hP12-tungsten diboride [P6_3/mmc], W-site vanadium, 1 in 16
functional: HSE
D(E) averaged from about 0.4 eV below to about 0.4 eV above E_F: 0.216 states/eV per atom

Hf6VAs2 [P31m], Ta substituting for Hf (12-fold site), 1 in 18
functional: HSEsol
D(E) averaged from about 0.4 eV below to about 0.4 eV above E_F: 0.523 states/eV per atom

HfZrTi3N5 [R3m], neutral H interstitial, 40-atom cell
functional: r²SCAN
D(E) averaged from about 0.4 eV below to about 0.4 eV above E_F: 0.365 states/eV per atom

Zr4PdPt3Ge4 [Pm]
functional: r²SCAN
D(E) averaged from about 0.4 eV below to about 0.4 eV above E_F: 0.248 states/eV per atom
excess enthalpy over a mechanical mixture of Pnma ZrPtGe and Pnma ZrPdGe: -3.009 meV atom⁻¹

Zr2AgIn [I4/mmm], Ga substituting for In, 1 in 8
functional: HSE
D(E) averaged from about 0.4 eV below to about 0.4 eV above E_F: 0.758 states/eV per atom

tetragonal MgLa2Zn3Al4 [P-4m2], Zn(i)^{0}, 30-atom cell
functional: GGA-PBEsol
D(E) averaged from about 0.4 eV below to about 0.4 eV above E_F: 0.310 states/eV per atom

orthorhombic WMo3CrC5 [Amm2], Cu(Cr), 1 in 5
functional: r²SCAN
D(E) averaged from about 0.4 eV below to about 0.4 eV above E_F: 0.271 states/eV per atom

orthorhombic Ru3NiAl6 [Amm2], v(Ru)^{0} (next to 9 Al, 4 Ni and 1 Ru), 30-atom cell
functional: r²SCAN
D(E) averaged from about 0.4 eV below to about 0.4 eV above E_F: 0.274 states/eV per atom

orthorhombic RuAg2Zn5 [Fmmm]
functional: rVV10
remark: doubtful
D(E) averaged from about 0.4 eV below to about 0.4 eV above E_F: 0.368 states/eV per atom

cubic ZrNiCuZn [F-43m]
functional: vdW-DF-cx
D(E) averaged from about 0.4 eV below to about 0.4 eV above E_F: 0.697 states/eV per atom

rhombohedral SrMg2Zn2Ge2 [R-3m], Ga(Ge), 1 in 8
functional: r²SCAN
D(E) averaged from about 0.4 eV below to about 0.4 eV above E_F: 0.222 states/eV per atom

orthorhombic perovskite strontium molybdate(IV) [Imma]
functional: LDA
D(E) averaged from about 0.4 eV below to about 0.4 eV above E_F: 0.366 states/eV per atom

CoPt3 [Pm-3m], Fe substituting for Co, 1 in 8
functional: HSE
D(E) averaged from about 0.4 eV below to about 0.4 eV above E_F: 0.505 states/eV per atom
spin polarization around the Fermi energy: 2.50 %
highest spin magnetic moment among all atomic sites: 3.758 μ_B

Y8P4Se3 [C2/m]
functional: LDA
D(E) averaged from about 0.4 eV below to about 0.4 eV above E_F: 0.386 states/eV per atom

monoclinic Hf4Zr3N8 [C2/m], Mo(Zr) (site 2 of 2), 1 in 6
functional: HSE
D(E) averaged from about 0.4 eV below to about 0.4 eV above E_F: 0.222 states/eV per atom

monoclinic Ba3Hg10In [C2/m], Sn(Hg) (10-fold site), 1 in 20
functional: HSE
D(E) averaged from about 0.4 eV below to about 0.4 eV above E_F: 0.404 states/eV per atom

rhombohedral MnGa4 [R-3m]
functional: GGA-PBEsol
D(E) averaged from about 0.4 eV below to about 0.4 eV above E_F: 0.393 states/eV per atom
highest spin magnetic moment among all atomic sites: 1.054 μ_B
lab value: MnGa4 (Im-3m): ordered moment = 0.8 μB (for Mn, at 1.5 K, by neutron powder diffraction, on a polycrystal)

tetragonal Ca5Ge3 [I4/mcm], As(Ge) (9-fold site), 1 in 12
functional: LDA
D(E) averaged from about 0.4 eV below to about 0.4 eV above E_F: 0.372 states/eV per atom

monoclinic Hf3WAl8 [Cm], v(Hf)^{0} (next to 12 Al and 4 Hf), 36-atom cell
functional: r²SCAN
D(E) averaged from about 0.4 eV below to about 0.4 eV above E_F: 0.457 states/eV per atom

cubic iron [Fm-3m], Ir(Fe), 1 in 27
functional: TM
D(E) averaged from about 0.4 eV below to about 0.4 eV above E_F: 1.267 states/eV per atom
spin polarization around the Fermi energy: 11.52 %
highest spin magnetic moment among all atomic sites: 1.154 μ_B

orthorhombic TaW3S6Se2 [Pmm2], Cl(Se), 1 in 4
functional: rev-vdW-DF2
D(E) averaged from about 0.4 eV below to about 0.4 eV above E_F: 0.176 states/eV per atom

cubic Sr4TaTi3O12 [Im-3m], B(i)^{0}, 40-atom cell
functional: LDA
D(E) averaged from about 0.4 eV below to about 0.4 eV above E_F: 0.227 states/eV per atom

tetragonal Ni3GeSe4 [I-42m]
functional: GGA-PBEsol
D(E) averaged from about 0.4 eV below to about 0.4 eV above E_F: 0.747 states/eV per atom

monoclinic PtNi3Si4 [P2_1/m]
functional: mBEEF
D(E) averaged from about 0.4 eV below to about 0.4 eV above E_F: 0.277 states/eV per atom